{"compound": "In3P2As", "space_group": "I-4m2", "method": "MN15-L", "effective mass of electrons [m₀]": 0.06}
{"compound": "VFeGa", "space_group": "I4mm, No. 107", "method": "HSE06", "bulk modulus K [GPa]": 207}
{"compound": "ZrTiGe2O8", "space_group": "I-4, No. 82", "system": "+2.4% biaxial strain in the (001) plane, other dimensions held", "method": "DD-r2SCANH", "computed E_g (direct) [eV]": 4.566}
{"compound": "SrNiBr6", "space_group": "R-3, No. 148", "method": "PET-OMat-S (machine-learned potential)", "atomic volume [A^3/atom]": 30}
{"compound": "NiCuAl2", "space_group": "P4/mmm, No. 123", "method": "r²SCAN", "remark": "without LO-TO splitting", "top zone-centre optical mode [cm⁻¹]": 359}
{"compound": "Fe3Co3Pt4", "space_group": "P3m1, No. 156", "method": "MACE-MPA-0 (machine-learned potential)", "bulk modulus K [GPa]": 200}
{"compound": "AgTlCoCl4", "space_group": "I-4, No. 82", "system": "spins parallel", "method": "r²SCAN", "magnetization M [Bohr magnetons per atom]": 0.4}
{"compound": "Sr3WO6", "space_group": "C2/m, No. 12", "system": "-1% biaxial strain in the (010) plane", "method": "HSE06", "atomic volume [A^3/atom]": 15}
{"compound": "layered perovskite Sr2Nb2O7", "space_group": "Cmc2_1, No. 36", "system": "-4.5% biaxial strain in the (001) plane, other dimensions held", "method": "PBEsol", "remark": "doubtful", "hole effective mass (harmonic mean over directions) [m₀]": 2.172}
{"compound": "C14H24Pb2", "space_group": "C2/m, No. 12", "method": "r2SCAN+rVV10+SOC", "remark": "doubtful", "hole effective mass (harmonic mean over directions) [m₀]": 4.870}
{"compound": "BiSb3SeTe5", "system": "two-dimensional structure", "method": "HSE06@PBE", "remark": "doubtful", "electron affinity χ [eV]": 4.1}
{"compound": "C10H8As3O6Ta", "space_group": "C2", "method": "rev-vdW-DF2", "computed band-gap energy [eV]": 1.7}
{"compound": "Hf4ZrSe10", "system": "two-dimensional structure, +0.75% biaxial strain in its plane", "method": "HISS+SOC", "electron affinity χ [eV]": 4.8}
{"compound": "Ni5In2Bi", "space_group": "I4/mmm, No. 139", "method": "PET-OMat-S (machine-learned potential)", "remark": "without LO-TO splitting", "top zone-centre optical mode [cm⁻¹]": 228}
{"compound": "HfTa2VC3", "space_group": "R3m, No. 160", "system": "+2% biaxial strain in the (0001) plane", "method": "MACE-MPA-0 (machine-learned potential)", "atomic volume [A^3/atom]": 12}
{"compound": "Sn8TeSe7", "space_group": "Cm, No. 8", "method": "HSE06", "computed band-gap energy [eV]": 1.0}
{"compound": "Ti6Sc2N", "space_group": "P-3m1, No. 164", "method": "HSE06", "remark": "doubtful: the average over energy may be far from the value at the Fermi level itself, and can even change the other way", "electronic density of states near the Fermi level (within about 0.2 eV) [states/eV per atom]": 0.546}
{"compound": "Ba2PbTe3", "space_group": "P-3m1, No. 164", "system": "-1% biaxial strain in the (0001) plane", "method": "TPSS", "computed E_g (direct) [eV]": 1.864}
{"compound": "IrCo6Pt5", "space_group": "Cmmm, No. 65", "method": "SevenNet-l3i5 (machine-learned potential)", "formation energy per atom [eV/atom]": -0.1}
{"compound": "AuIn4", "space_group": "I41/a", "method": "r²SCAN", "electronic density of states near the Fermi level (within about 0.2 eV) [states/eV per atom]": 0.398}
{"compound": "In2Ge2O7", "space_group": "C2/m, No. 12", "system": "at 9 GPa", "method": "LDA", "atomic volume [A^3/atom]": 12, "experiment": "In2Ge2O7 (C2/m) at ambient pressure: volume = 12.54 Å³/atom (diffraction)"}
{"compound": "ScGeSbSe4", "space_group": "R3m, No. 160", "method": "vdW-DF-C09", "formation energy per atom [eV/atom]": -0.8}
{"compound": "Ca2MgAu4Ga3", "space_group": "P-4m2, No. 115", "method": "rMS-RPBEl", "remark": "doubtful: it includes the strain energy of another functional's geometry", "formation energy per atom [eV/atom]": -0.6}
{"compound": "YScSb", "space_group": "P4/nmm, No. 129", "method": "HSE06", "electronic density of states near the Fermi level (within about 0.2 eV) [states/eV per atom]": 0.474}